Calculated properties

- YFe4Al8 (I4/mmm), +0.8% biaxial strain in the (001) plane: GGA-PBEsol net moment 0.40 μB per atom
- ordered PbZr0.5Ti0.5O3 (I4mm), +1% biaxial strain in the (001) plane: GGA-PBEsol strain normal to the (001) plane -1.225 %
- BaCo2Bi2O (P4/mmm), -1.5% biaxial strain in the (001) plane: MACE-MPA-0 (machine-learned potential) volume 24.4 Å³ per atom
- SrNiPt (Imma): GGA-PBE volume 18.8 Å³ per atom
- Mg2STe (P3m1): r²SCAN calculated band gap 2.13 eV
- Na2H3 (R-3c): GGA-PBEsol energy of formation 0.31 eV per atom
- yttrium monoaluminate (YAlO3) (Pm-3m), on the lattice of LaAlO3: MACE-MPA-0 (machine-learned potential) bulk modulus 139 GPa [expt.: YAlO3 (GdFeO3-type perovskite, Pnma): bulk modulus 192 GPa (isothermal, from high-pressure compression)]
- beta-mercury(II) sulfide: B3PW91 calculated band gap 0.38 eV [expt.: HgS (F-43m): optical gap 0.54 eV (film, absorption edge from transmission and reflection)]
- ordered Sn0.5Ge0.5S0.25Te0.75 (Cm), +2% biaxial strain in the (010) plane: PET-MAD-S 1.6 (machine-learned potential) volume 29.5 Å³ per atom
- ordered In0.5Al1.5O3 (Cm): HSE06@PBE calculated smallest direct gap 5.237 eV
- GeZrN2 (R-3m): GGA-PBE (remark: doubtful: the gap is so narrow that the bands may be crossed or inverted) calculated band gap 0.06 eV
- RuIrNiSi6 (I4mm): GGA-PBEsol density of states within about 0.2 eV of the Fermi level 0.412 states/eV per atom
- ordered Ba0.5Sr0.5TiO3 (P4/mmm), -0.75% biaxial strain in the (100) plane: GGA-PBEsol volume 12.1 Å³ per atom
- Rb5SeCl3 (P-62m): HSE06@PBE calculated smallest direct gap 1.631 eV
- barium lead oxide (BaPbO3) (Imma), -0.5% uniaxial strain along [100]: GGA-PBEsol energy relative to the unstrained cell 0.231 meV/atom, uniaxial stress, positive in tension -0.776 GPa
- FeB-type titanium monosilicide: DFT-LDA energy of formation -0.85 eV per atom [expt.: formation enthalpy -159 kJ/mol]
- Na2LaYO4 (C2/m), -2% uniaxial strain along [100]: GGA-PBE hole mass (harmonic mean over directions) 1.506 m_e, energy relative to the unstrained cell 1.811 meV/atom, uniaxial stress, positive in tension -1.808 GPa
- TiO2 (Pnma), -4.5% biaxial strain in the (001) plane: GGA-PBEsol longest distance from Ti to its first shell of neighbours 2.031 Å
- ordered W0.5Mo0.5Se2, two-dimensional (2D) nanosheet, +3% biaxial strain in its plane: DFT-LDA ionization potential 5.49 eV
- ordered Si0.25Ge0.75 (P-6m2): GGA-PBE energy of formation 0.03 eV per atom
- TaWSe4 (C2/m), -1.5% biaxial strain in the (100) plane: PBE+D3(BJ) calculated band gap 0.00 eV
- TiMoCoAl (F-43m): EAM (force field) volume 15.8 Å³ per atom
- Al3PAs2 (P3m1), +1.5% shear strain between [11-20] and [0001]: GGA-PBE mean distance to the nearest neighbour 2.428 Å, shortest distance from Al to its first shell of neighbours 2.387 Å, longest distance from Al to its first shell of neighbours 2.480 Å
- TiWRu2 (P4/mmm): r2SCAN+SOC density of states within about 0.2 eV of the Fermi level 0.661 states/eV per atom, mean Fermi velocity 4.670 10⁵ m/s